Calculated properties

## PbGeP₂O₈ (C2/c)
HSE06 results
calculated maximum gap around the Fermi energy: 5.891 eV
calculated occupied-unoccupied gap: 5.891 eV

## ReOCl₄ (I4), O-site S (S_O), sublattice concentration 1/5
HSE06 results
calculated maximum gap around the Fermi energy: 1.512 eV
calculated occupied-unoccupied gap: 1.512 eV
net spin magnetization integrated over the cell: 5 μB
largest atomic spin magnetic moment: 0.647 μB

## SrGeSe3 (C2/m)
mBJ results
calculated maximum gap around the Fermi energy: 1.848 eV
calculated occupied-unoccupied gap: 1.848 eV

## In₂GaSe₂S (P3m1)
DSH results
calculated maximum gap around the Fermi energy: 1.732 eV
calculated occupied-unoccupied gap: 1.732 eV

## Cs₂AgTlF₆ (Fm-3m), Tl-site Ga (Ga_Tl), sublattice concentration 1/4
PBEsol results
calculated maximum gap around the Fermi energy: 1.473 eV
calculated occupied-unoccupied gap: 0.488 eV

## Zn2TiO4 (Imma)
DD-RSH-CAM results
calculated maximum gap around the Fermi energy: 4.444 eV
calculated occupied-unoccupied gap: 4.444 eV
experiment: Zn2TiO4 (cubic inverse spinel, Fd-3m): optical gap 3.44 eV (direct Tauc plot, phase assigned within multiphase powder, diffuse reflectance Tauc plot)

## Li₂CrO₄ (R-3)
LDA results
calculated maximum gap around the Fermi energy: 2.867 eV
calculated occupied-unoccupied gap: 2.867 eV

## tetragonal BaO₂, Ba-site Hf (Hf_Ba), sublattice concentration 1/16
r²SCAN results
remark: doubtful: the cells may differ in a second way, such as a distortion that only some of them made, so their differences needn't come from the stated change
calculated maximum gap around the Fermi energy: 1.507 eV
calculated occupied-unoccupied gap: 1.507 eV

## AsNbO4 (Pc)
r²SCAN results
calculated maximum gap around the Fermi energy: 2.368 eV
calculated occupied-unoccupied gap: 2.368 eV

## K₂Li₂PbO₄ (C2/m), neutral K interstitial (Kᵢ), 27 atoms per supercell
HLE17 results
calculated maximum gap around the Fermi energy: 1.757 eV
calculated occupied-unoccupied gap: 0.000 eV

## Ag₂Ga₂SeTe₃ (C2), Te-site Sb (Sb_Te) (site 2 of 2), sublattice concentration 1/12
HSE06 results
calculated maximum gap around the Fermi energy: 0.550 eV
calculated occupied-unoccupied gap: 0.349 eV
net spin magnetization integrated over the cell: 1 μB
largest atomic spin magnetic moment: 0.264 μB

## Ga₄BNP₄ (R3m), Ga-site Pb (Pb_Ga) (site 4 of 4), sublattice concentration 1/12
rev-vdW-DF2 results
remark: doubtful: the moment doesn't fit the electron count, so bands are partly filled on this k-mesh
calculated maximum gap around the Fermi energy: 0.958 eV
calculated occupied-unoccupied gap: 0.000 eV

## Cd₂Zn₃Te₅ (R3m), neutral vacant Cd site (Va_Cd) (site 1 of 2), 40 atoms per supercell
OFR2 results
calculated maximum gap around the Fermi energy: 1.034 eV
calculated occupied-unoccupied gap: 0.000 eV
experiment: Cd0.4Zn0.6Te (alloy, zinc blende, F-43m): optical gap 1.7 eV (film, direct; thermally evaporated, annealed at 400 C in Ar, UV-VIS-NIR spectroscopy)

## Mg₅ZnO₆ (P-4m2), O-site P (P_O) (site 1 of 3), sublattice concentration 1/12
r2SCANh results
calculated maximum gap around the Fermi energy: 1.525 eV
calculated occupied-unoccupied gap: 1.525 eV
net spin magnetization integrated over the cell: 1 μB
largest atomic spin magnetic moment: 0.347 μB

## CsReF₈ (P4/nmm)
HSE06 results
calculated maximum gap around the Fermi energy: 3.794 eV
calculated occupied-unoccupied gap: 3.794 eV

## BaAg2Te2 (Pnma), Bi substituting for Te (site 2 of 2), 1 in 16
HSE06 results
calculated maximum gap around the Fermi energy: 1.077 eV
calculated occupied-unoccupied gap: 0.000 eV

## Cd₃ZnSe₃Te (Pm)
B1WC results
calculated maximum gap around the Fermi energy: 1.435 eV
calculated occupied-unoccupied gap: 1.435 eV

## MgCdSe₂ (Pmc2₁), Cd-site Zn (Zn_Cd), sublattice concentration 1/8
HSEsol results
calculated maximum gap around the Fermi energy: 2.437 eV
calculated occupied-unoccupied gap: 2.437 eV

## CuSi₂P₃ (Cc)
r2SCAN+SOC results
calculated maximum gap around the Fermi energy: 0.517 eV
calculated occupied-unoccupied gap: 0.517 eV

## In₃Al₂N₅ (R-3m), neutral vacant N site (Va_N) (site 3 of 3), 40 atoms per supercell
HSE06 results
calculated maximum gap around the Fermi energy: 1.572 eV
calculated occupied-unoccupied gap: 0.000 eV
experiment: Al0.40In0.60N (alloy, P63mc): optical gap 2.3 eV (film, 298 K, apparent gap, high residual carrier concentration, optical transmittance)

## YScAs₂O₈ (I-4m2), neutral antisite As on the Sc sublattice (As_Sc), 48 atoms per supercell
HSE06 results
calculated maximum gap around the Fermi energy: 5.720 eV
calculated occupied-unoccupied gap: 5.720 eV

## ferroelectric LiTaO₃ (R3c), Li-site Bi (Bi_Li), Bi doping level: 12.5%
BEEF-vdW results
remark: doubtful: the moment doesn't fit the electron count, so bands are partly filled on this k-mesh
calculated maximum gap around the Fermi energy: 3.041 eV
calculated occupied-unoccupied gap: 0.000 eV
experiment: undoped LiTaO3 (R3c): band gap 4.7 eV

## Al2PAs (C2)
HSE06 results
calculated maximum gap around the Fermi energy: 2.078 eV
calculated occupied-unoccupied gap: 2.078 eV

## AgFeS2 (I-42d), neutral S-on-Ag antisite, 40-atom cell
HSE06 results
calculated maximum gap around the Fermi energy: 0.851 eV
calculated occupied-unoccupied gap: 0.731 eV
net spin magnetization integrated over the cell: 1 μB
largest atomic spin magnetic moment: 3.790 μB
experiment: AgFeS2 (I-42d): band gap 0.88 eV (nanostructure, optical measurements on nanowire ensembles)

## Y₂ZrO₅ (C2/c), neutral Y interstitial (Yᵢ), 32 atoms per supercell
GW (G0W0 from r2SCAN) results
calculated maximum gap around the Fermi energy: 3.677 eV
calculated occupied-unoccupied gap: 0.853 eV

## MgInAlO₄ (Cm)
HSE06 results
calculated maximum gap around the Fermi energy: 4.077 eV
calculated occupied-unoccupied gap: 4.077 eV

## hexagonal WO3 (P6/mmm), Hf substituting for W, 11.1% Hf
DSH results
remark: doubtful: the cells may be in different spin or electronic states, so their differences needn't come from the stated change
calculated maximum gap around the Fermi energy: 0.625 eV
net spin magnetization integrated over the cell: 2 μB
largest atomic spin magnetic moment: 0.613 μB
experiment: WO3 (hexagonal, P6/mmm): optical gap 3.17 eV (nanostructure, hydrothermal nanosheet film grown with 20% ethanol, UV-Vis Tauc plot)

## NbAsO₅ (P4/n), Nb-site Ta (Ta_Nb), sublattice concentration 1/8
PBEsol results
calculated maximum gap around the Fermi energy: 3.089 eV
calculated occupied-unoccupied gap: 3.089 eV

## zinc-blende InAs (F-43m), In-site Re (Re_In), sublattice concentration 1/16
mBJ results
calculated maximum gap around the Fermi energy: 0.460 eV
calculated occupied-unoccupied gap: 0.265 eV
experiment: undoped InAs (zinc blende, F-43m): band gap 0.42 eV

## HfSiO₄ (I4₁/amd)
HSE06 results
calculated maximum gap around the Fermi energy: 7.244 eV
calculated occupied-unoccupied gap: 7.244 eV
experiment: HfSiO4 (amorphous): band gap 6.0 eV

## Mn₂Cl₂BrI (Cm), neutral vacant Cl site (Va_Cl) (site 2 of 2), 24 atoms per supercell
HSE06 results
remark: doubtful: the cell, or its vacuum, may be too small for this result
calculated maximum gap around the Fermi energy: 1.563 eV
calculated occupied-unoccupied gap: 1.489 eV

## InAl₇N₈ (Cm), neutral N interstitial (Nᵢ), 32 atoms per supercell
HSE06 results
remark: doubtful
calculated maximum gap around the Fermi energy: 2.004 eV